DFT results

crystal	symmetry	case	functional	remark	result	lab value
monoclinic In2 O7 Si2	C2/m, monoclinic	silicon-site gallium (Ga_Si), 1 in every 8 substituted	r2SCAN+rVV10	-	calculated max. energy gap near EF 2.850 eV; calculated electronic gap between occupied and empty levels 0.510 eV	-
orthorhombic Ga1 O4 Sc1 Zn1	Imma, orthorhombic	-	HSE06	-	calculated max. energy gap near EF 4.495 eV; calculated electronic gap between occupied and empty levels 4.495 eV	-
trigonal Ba2 H1 N1	P-3m1, trigonal	nitrogen-site arsenic (As_N), 1 in every 9 substituted	DD-r2SCANH	-	calculated max. energy gap near EF 2.583 eV; calculated electronic gap between occupied and empty levels 2.583 eV	-
Pb5CdS3Se3	Pmm2	N substituting for S (site 1 of 3), 1 in 6	HSE06	-	calculated max. energy gap near EF 0.535 eV; calculated electronic gap between occupied and empty levels 0.000 eV	-
rhombohedral F6 Ga1 In1	R-3, rhombohedral	-	HISS	-	calculated max. energy gap near EF 8.317 eV; calculated electronic gap between occupied and empty levels 8.317 eV	-
orthorhombic Cd6 Se5 Te1	Pmm2, orthorhombic	neutral interstitial tellurium (Te_i), 24-atom simulation cell	DD-RSH-CAM	-	calculated max. energy gap near EF 1.281 eV; calculated electronic gap between occupied and empty levels 1.281 eV	-
monoclinic Al1 Ga3 P2 Sb2	Pm, monoclinic	gallium-site magnesium (Mg_Ga) (site 3 of 3), 1 in every 12 substituted	r2SCAN+D3(BJ)+SOC	-	calculated max. energy gap near EF 0.345 eV; calculated electronic gap between occupied and empty levels 0.000 eV	-
Mg2Zn3Se3Te2	Cm	neutral Zn vacancy (site 3 of 3), 30-atom cell	DD-RSH-CAM	-	calculated max. energy gap near EF 2.381 eV; largest atomic spin magnetic moment 0.011 Bohr magnetons	-
orthorhombic As5 Ga3 In3 Sb1	Pmm2, orthorhombic	-	HSE06	-	calculated max. energy gap near EF 0.423 eV; calculated electronic gap between occupied and empty levels 0.423 eV	-
tetragonal Mn1 Se4 Si1 Tl2	I-42m, tetragonal	neutral thallium antisite on the silicon site (Tl_Si), 32-atom simulation cell	HSE06	not the ground state	calculated max. energy gap near EF 0.770 eV; calculated electronic gap between occupied and empty levels 0.000 eV; total magnetic moment per cell 19 Bohr magnetons; largest atomic spin magnetic moment 4.451 Bohr magnetons	-
wolframite-type GaTaO4	P2/c, monoclinic	-	CAM-B3LYP	-	calculated max. energy gap near EF 8.328 eV; calculated electronic gap between occupied and empty levels 8.328 eV	band gap 4.61 eV (powder, diffuse reflectance)
monoclinic Al4 As8 Ga1 In3	Pm, monoclinic	-	SCAN	-	calculated max. energy gap near EF 1.044 eV; calculated electronic gap between occupied and empty levels 1.044 eV	-
Ba3LaRu2O9	P63/mmc	neutral O interstitial, 30-atom cell	HSE06	-	calculated max. energy gap near EF 1.052 eV; calculated electronic gap between occupied and empty levels 1.052 eV; total magnetic moment per cell 8 Bohr magnetons; largest atomic spin magnetic moment 1.591 Bohr magnetons	-
Cd4Zn2S5Te	Cm	-	r2SCANh	-	calculated max. energy gap near EF 1.320 eV; calculated electronic gap between occupied and empty levels 1.320 eV	-
BaAlBO3F2	P63/m	-	DD-r2SCANH	-	calculated max. energy gap near EF 10.71 eV; calculated electronic gap between occupied and empty levels 10.71 eV	BaAlBO3F2 (P-62c): optical gap 7.52 eV (UV absorption edge)
tetragonal H6 K1 Mg2 Rb1	P4/mmm, tetragonal	potassium-site sodium (Na_K), 1 in every 4 substituted	optB86b-vdW	-	calculated max. energy gap near EF 2.554 eV; calculated electronic gap between occupied and empty levels 2.554 eV	-
monoclinic Cd1 In2 S2 Se2	C2, monoclinic	neutral cadmium-site vacancy (V_Cd), 35-atom simulation cell	HSE06	-	calculated max. energy gap near EF 1.150 eV; calculated electronic gap between occupied and empty levels 0.541 eV; total magnetic moment per cell 2 Bohr magnetons; largest atomic spin magnetic moment 0.449 Bohr magnetons	undoped Cd1 In2 S2 Se2 (phase not stated): band gap 1.95 eV (298 K)
triclinic Mo1 S3 Te5 W3	P1, triclinic	sulfur-site chlorine (Cl_S) (site 3 of 3), 1 in every 6 substituted	HSE06	-	calculated max. energy gap near EF 0.410 eV; calculated electronic gap between occupied and empty levels 0.000 eV	-
monoclinic C1 Na2 S3	C2/c, monoclinic	neutral sulfur antisite on the carbon site (S_C), 36-atom simulation cell	LDA	-	calculated max. energy gap near EF 1.216 eV; calculated electronic gap between occupied and empty levels 1.216 eV	-
trigonal Mg3 Mn1 N3	P3, trigonal	neutral magnesium antisite on the manganese site (Mg_Mn), 42-atom simulation cell	HSE06	-	calculated max. energy gap near EF 0.653 eV; calculated electronic gap between occupied and empty levels 0.015 eV; total magnetic moment per cell 3 Bohr magnetons; largest atomic spin magnetic moment 2.346 Bohr magnetons	-
Ge1 I2 La2	-	2D sheet	PBEsol	-	calculated max. energy gap near EF 0.311 eV; calculated electronic gap between occupied and empty levels 0.311 eV	-
CsMg2Cd2As3	Pmmm	Zn substituting for Cd, 1 in 8	HSE06	-	calculated max. energy gap near EF 1.357 eV; calculated electronic gap between occupied and empty levels 1.357 eV	-
r-BN	R3m, rhombohedral	nitrogen-site oxygen (O_N), 1 in every 32 substituted	SCAN+rVV10	doubtful: the moment doesn't fit the electron count, so bands are partly filled on this k-mesh	calculated max. energy gap near EF 4.228 eV; calculated electronic gap between occupied and empty levels 0.000 eV	undoped BN (3-layer polytype, R3m): optical gap 5.95 eV (8 K, micro-photoluminescence)
monoclinic Al3 Ga1 N8 Sc4	Cm, monoclinic	neutral interstitial gallium (Ga_i), 32-atom simulation cell	r2SCAN	-	calculated max. energy gap near EF 0.918 eV; calculated electronic gap between occupied and empty levels 0.000 eV	-